Calculated properties

Compound; Space group; System; Method; Result; observed
TiMoS4; P-6m2; -; rev-vdW-DF2; "unit-cell parameter a 3.239 Å; c lattice constant 12.12 Å; crystallographic density Dx 4.105 g/cc; average nearest-neighbor distance 2.420 Å; shortest center-to-vertex distance in the S coordination polyhedron 2.415 Å; longest S bond length in the first coordination shell 2.424 Å"; -
Sn3Ge3N8; P-6; +1% biaxial strain in the (0001) plane; DFT-PBE; "unit-cell parameter a 8.597 Å; c lattice constant 3.268 Å; crystallographic density Dx 5.447 g/cc; average nearest-neighbor distance 1.919 Å; shortest center-to-vertex distance in the Sn coordination polyhedron 2.023 Å; longest Sn bond length in the first coordination shell 2.101 Å"; -
Na6LiAgS4; C2/m; -; DFT-PBEsol; "unit-cell parameter a 14.05 Å; cell length b 6.800 Å; c lattice constant 6.384 Å; crystallographic density Dx 2.311 g/cc; average nearest-neighbor distance 2.545 Å; conventional unit cell angle β 116.1 degrees"; -
WMoS2Se2; P3m1; +1% uniaxial strain along [11-20]; PBE+D3(BJ); "unit-cell parameter a 3.217 Å; c lattice constant 24.82 Å; crystallographic density Dx 7.448 g/cc; average nearest-neighbor distance 2.456 Å; shortest center-to-vertex distance in the Mo coordination polyhedron 2.403 Å; longest Mo bond length in the first coordination shell 2.528 Å"; -
TiSi2O6; C2; +1% isotropic strain within the (100) plane; DFT-PBEsol; "unit-cell parameter a 9.376 Å; cell length b 5.014 Å; c lattice constant 5.744 Å; crystallographic density Dx 2.461 g/cc; average nearest-neighbor distance 1.647 Å; shortest center-to-vertex distance in the O coordination polyhedron 1.626 Å"; -
FeB-type TiSi; Pnma; at 5 GPa; DFT-PBE; "unit-cell parameter a 6.450 Å; cell length b 3.612 Å; c lattice constant 4.958 Å; crystallographic density Dx 4.367 g/cc; average nearest-neighbor distance 2.462 Å; shortest center-to-vertex distance in the Si coordination polyhedron 2.383 Å"; "TiSi (Pnma): a = 6.55, b = 3.64, c = 4.99 Å (published cell of synthetic TiSi, on the paper's own axes); TiSi (orthorhombic, Pnma) at ambient pressure: density 4.34 g/cm³ (printed as specific gravity)"
MoAsF; R3m; uniaxially strained by +0.75% along [1-100]; PBE+D3(BJ); "unit-cell parameter a 3.047 Å; crystallographic density Dx 6.563 g/cc; average nearest-neighbor distance 2.304 Å; shortest center-to-vertex distance in the As coordination polyhedron 2.531 Å; longest As bond length in the first coordination shell 2.538 Å; avg. transverse strain εT -0.183 %"; -
Be2Ge; Fm-3m; -; DFT-PBEsol; "unit-cell parameter a 5.334 Å; crystallographic density Dx 3.969 g/cc; average nearest-neighbor distance 2.309 Å; shortest center-to-vertex distance in the Be coordination polyhedron 2.309 Å; longest Be bond length in the first coordination shell 2.309 Å"; -